Simulation summary

We ran optB86b-vdW on gadolinium ferrite perovskite and found that its aggregate shear modulus is 72.4 GPa, its orientation-averaged Young's modulus is 191 GPa, its isotropic transverse contraction ratio is 0.319, its elastic modulus C11 is 264 GPa, its elastic modulus C12 is 143 GPa and its elastic modulus C13 is 135 GPa.

When orthorhombic YFeO3 in Pnma is calculated with revPBE+D3, the E_f is -2.42 eV atom⁻¹.

When Lu₅Ge₃ in P6₃/mcm, no. 193 is calculated with DFT (LDA), the E_f is -0.83 eV atom⁻¹. Experimentally, it has a formation enthalpy of -745 kJ/mol, or -0.965 eV per atom (give or take 0.023, at 298 K).

We ran rVV10 on Cd4As2I3 in Pa-3 and found that its calculated band gap is 1.02 eV.

When 413 MAX phase AlTi₄N₃ is calculated with revTPSS (remark: without LO-TO splitting), the highest optical phonon frequency at Γ is 614 cm-1. In experiments on it, the highest zone-centre phonon is 596 cm⁻¹ (highest Raman-active mode, E1g, Raman spectroscopy).

We ran BEEF-vdW on phenakite (beryllium orthosilicate) and found that its volume is 9.1 Å3/atom. As measured, it has a volume of 8.82 Å³/atom (diffraction).

We ran r2SCAN-L on Cs₂CdGe₃Se₈ in P2₁2₁2₁, no. 19 and found that its lattice parameter along the a axis is 7.787 Å, its b-axis length is 13.158 Å and its length of lattice vector c is 18.046 Å. Experimentally, it has a = 7.705, b = 12.682, c = 17.821 Å (293 K, diffraction, on the paper's own axes).

We ran BLYP on cubic rubidium tetrahydridoborate in F4̄3m, no. 216 and found that its volume is 15.3 Å3/atom.

We ran DFT-PBE on hexagonal InGaO₃ in P6₃/mmc, no. 194 and found that its volume is 12.0 Å3/atom. Experiment gives InGaO3 (P63/mmc) a volume of 11.42 Å³/atom (diffraction).

When KI (potassium iodide) in Fm3̄m, no. 225 (lattice parameters and atomic positions from r2SCAN+rVV10) is calculated with DD-r2SCANH with spin-orbit coupling, the calculated smallest valence-to-conduction band separation at the same k-point is 6.32 eV. Measurements on it find a band gap of 6.0 eV (rocksalt).

We ran PBE0 on VCo₃ in P6₃/mmc, no. 194 and found that its lattice parameter along the a axis is 5.196 Å and its length of lattice vector c is 12.884 Å. When VCo3 (P63/mmc) is measured, a = 5.032, c = 12.27 Å (diffraction).

We ran MS2 on celestine (strontium sulphate) in Pnma, no. 62 and found that its lattice parameter along the a axis is 8.367 Å, its b-axis length is 5.348 Å and its length of lattice vector c is 6.878 Å. In the lab, SrSO4 (Pnma) shows a = 8.36 Å (synchrotron powder XRD, on the paper's own axes).

When CaZnOS (calcium zinc oxysulfide) in P6₃mc, no. 186 is calculated with DFT-HSE06, the volume is 17.5 Å3/atom.

We ran HSEsol on Li₂Pd₃B in P4₃32, no. 212 and found that its E_f is -0.52 eV atom⁻¹.

When LaNiO2 in P4/mmm is calculated with DFT (LDA), the μ_spin(Ni) is 0.36 Bohr magnetons.

When RhGa₃ in P4₂/mnm, no. 136 is calculated with DFT-HSE06, the volume is 17.3 Å3/atom. As measured, RhGa3 (Cmc21) has a volume of 15.56 Å³/atom (diffraction).